First-principles data

compound; symmetry; system; observed; functional; volume per atom [Å3/atom]
full-Heusler Fe2GaV; -; biaxial ε_∥ = -2.25%, (001) plane; -; DFT-LDA; 10.7
ScHfAl; P4/nmm; -; -; SOGGA; 21.3
Cs3AsS3; R3m; -; -; r²SCAN; 35.7
defect chalcopyrite ZnGa2Se4; -; -; -; r²SCAN; 24.2
In2P2S2Te5Se; P1; -; -; PET-OMAD-S (machine-learned potential); 30.0
CdZn2WAs4; I-42m; -; -; HISS; 24.0
ordered Ga0.25Al0.75As; P-43m; biaxial ε_∥ = -3%, (001) plane; -; GFN1-xTB (tight binding); 21.6
TaMn2; I4/mmm; -; TaMn2 (P63/mmc): volume = 13.26 Å³/atom (diffraction); HSE; 13.2
HfTiZnGa; I-4m2; -; -; MS-B86bl; 16.6
ordered AuGaTe1.5Se0.5; C2; biaxial ε_∥ = -3.6%, (001) plane; -; N12; 27.4
BaSiF6; R-3m; -; volume = 13.08 Å³/atom (diffraction); PET-MAD-S 1.6 (machine-learned potential); 13.1
ZrTa2Ru6In3; Cmmm; -; -; GGA-PBEsol; 16.0
PdPtAgZn; I4/mmm; -; -; SevenNet-0 (machine-learned potential); 15.6
ordered Hf0.5Zr0.5Mn2; F-43m; ε_[110] = -0.5%, uniaxial; -; PET-OMat-S (machine-learned potential); 14.3
AlGaSe4; P1; -; -; HSE06+D3(BJ); 24.2
Hf2ZrS4Se2; Cm; -; -; SevenNet-0+D3(BJ) (machine-learned potential); 22.3
Ca2PdPtH8; C2/m; -; -; TPSS; 10.6
KAg2InCl6; R-3; -; -; GGA-PBEsol; 28.2
B20 CoSi; P213; -2.4% uniaxial strain along [110]; -; DFT-LDA; 10.3
CdO; P3m1; -; CdO (Fm-3m): volume = 12.94 Å³/atom (diffraction); PET-OMat-S (machine-learned potential); 17.1
Zr2GaN; P63/mmc; -; -; PET-OMAD-S (machine-learned potential); 15.7
NaO; Immm; -; NaO (P-62m): volume = 12.48 Å³/atom (diffraction); DFT-LDA; 12.3
Ta5Ru; C2/m; -; -; r2SCAN+rVV10; 17.0
BaS2; I4/mcm; +0.5% biaxial strain in the (001) plane; unstrained BaS2 (C2/c): volume = 29.04 Å³/atom (diffraction); r²SCAN; 27.9
PbBeZn2S4; P3m1; -; -; HSE; 21.4
Nb; Fddd; +0.75% biaxial strain in the (010) plane; unstrained Nb (Im-3m): volume = 17.98 Å³/atom (diffraction); GGA-PBEsol; 17.9
Cu3As; P6_322; -; Cu3As (P-3c1): volume = 13.48 Å³/atom (diffraction); HSE; 15.5
Ba2N2F; C2/c; biaxial ε_∥ = +1%, (001) plane; -; GGA-PBEsol; 19.4
Ga2S3; R-3c; -; Ga2S3 (Cc): volume = 21.34 Å³/atom (294 K, diffraction); r²SCAN; 18.2
WMoPt4; P4/mmm; +0.8% uniaxial strain along [001]; -; TPSS; 15.3
PdAl; R-3m; -; -; GGA-PBEsol; 14.1
PbAg2SiS3Se; P1; -; -; AM05; 22.7